{"compound": "SiSbH", "space_group": "P3m1", "method": "HSE06+D3(BJ)", "calculated lowest direct bandgap [eV]": 2.721}
{"compound": "TlPbGaH6", "space_group": "P3m1", "method": "MGGAC", "effective mass of electrons [mₑ]": 0.49}
{"compound": "Ba2SSe", "space_group": "R-3m", "method": "PBEsol", "shear modulus (VRH average) [GPa]": 24.29, "VRH Young's modulus [GPa]": 61.41, "single-crystal elastic constant C11 [GPa]": 73.83, "single-crystal elastic constant C12 [GPa]": 24.09, "single-crystal elastic constant C13 [GPa]": 32.15}
{"compound": "BaCu2O2", "space_group": "I4_1/amd", "system": "under +4.5% shear between [001] and [100]", "method": "DSH+SOC", "calculated lowest direct bandgap [eV]": 3.378}
{"compound": "MgCd2ZnS4", "space_group": "P3m1", "method": "r2SCAN", "ρ [g/cm^3]": 3.956, "mean nearest-neighbour (NN) spacing [Å]": 2.442, "cell length a [Å]": 4.029, "cell length c [Å]": 13.22, "mean distance between the sulfur site and the 4 closest atoms [Å]": 2.473}
{"compound": "NaCaP", "space_group": "F-43m", "method": "LDA", "remark": "doubtful", "harmonic average of the effective mass of holes over crystal directions [mₑ]": 3.453}
{"compound": "Co2SiGe2", "space_group": "P-3m1", "method": "HISS", "V/N [Å³/atom]": 12.3}
{"compound": "Cu2NiCo", "space_group": "P4/mmm", "method": "LDA", "remark": "doubtful: it includes the strain energy of another functional's geometry", "mixing energy relative to Ni3Co and Cu3Co in the Pm-3m structure [meV per atom]": 37.15}
{"compound": "Ti3Te2Se", "space_group": "R32", "method": "r2SCAN", "V/N [Å³/atom]": 19.9}
{"compound": "NaSrScF6", "space_group": "P312", "method": "RPA@r2SCAN", "formation energy from the elements [eV/atom]": -3.91}
{"compound": "Rb4ZnSb2", "space_group": "R-3m", "method": "PET-MAD-S 1.6 (machine-learned potential)", "incompressibility [GPa]": 11}
{"compound": "CaGa3Al", "space_group": "I4mm", "system": "under 4 GPa pressure", "method": "PBEsol", "lowest q = 0 optical phonon frequency ν_opt (minus sign if imaginary) [1/cm]": -32.33}
{"compound": "MoGe", "space_group": "Cmcm", "method": "PBEsol", "DOS near EF (about ±0.2 eV) [states/eV per atom]": 0.579, "average electron speed at the Fermi level [10⁵ m/s]": 3.573, "ħω_p (directional average) [eV]": 3.951, "directionally averaged resistivity–mean free path product [10⁻¹⁶ Ω m²]": 13.77}
{"compound": "TaNi6Sn", "space_group": "P4/mmm", "method": "HSE06", "V/N [Å³/atom]": 12.2}
{"compound": "NiGa2S4", "space_group": "C2/m", "system": "-1.5% uniaxial strain along [010]", "method": "PBE0", "calculated energy gap [eV]": 2.49, "measured": "unstrained NiGa2S4 (P-3m1): band gap 1.6 eV (0 K, indirect absorption edge against temperature)"}
{"compound": "CuHf2Bi3", "space_group": "P-4m2", "method": "vdW-DF-cx", "single-crystal elastic constant C33 [GPa]": 152.3, "single-crystal elastic constant C44 [GPa]": 36.20, "Poisson's ratio (Voigt–Reuss–Hill average)": 0.323, "longitudinal wave velocity of the polycrystalline aggregate [km/s]": 3.362, "polycrystalline shear wave velocity [km/s]": 1.719, "Debye characteristic temperature from elastic data [K]": 200.6}
{"compound": "CsBi2F7", "space_group": "Cmmm", "system": "under uniaxial strain of +1.5% in the [001] direction", "method": "PBEsol", "lowest q = 0 optical phonon frequency ν_opt (minus sign if imaginary) [1/cm]": -56.35}
{"compound": "Sr2CaSe3", "space_group": "P-3m1", "method": "r2SCAN", "calculated lowest direct bandgap [eV]": 3.281}
{"compound": "Cs3RbTl2In2Te4", "space_group": "Pm", "method": "PBEsol", "calculated energy gap [eV]": 1.18}
{"compound": "Li2YBiTe4", "space_group": "P2/m", "method": "r2SCAN+D3(BJ)+SOC", "calculated energy gap [eV]": 1.07}
{"compound": "VSe", "space_group": "P63/mmc", "method": "PBEsol", "remark": "not the ground state", "lowest q = 0 optical phonon frequency ν_opt (minus sign if imaginary) [1/cm]": 143.4}
{"compound": "SrNbIr2Al", "space_group": "I-4m2", "method": "PET-MAD-S 1.6 (machine-learned potential)", "V/N [Å³/atom]": 20.2}
{"compound": "AlRu2B2", "space_group": "P4/mbm", "method": "HSE06", "V/N [Å³/atom]": 10.1}
{"compound": "hcp titanium", "system": "under uniaxial strain of +0.5% in the [11-20] direction", "method": "GFN1-xTB (tight binding)", "V/N [Å³/atom]": 18.3, "measured": "unstrained Ti (P63/mmc): volume 17.66 Å³/atom (diffraction)"}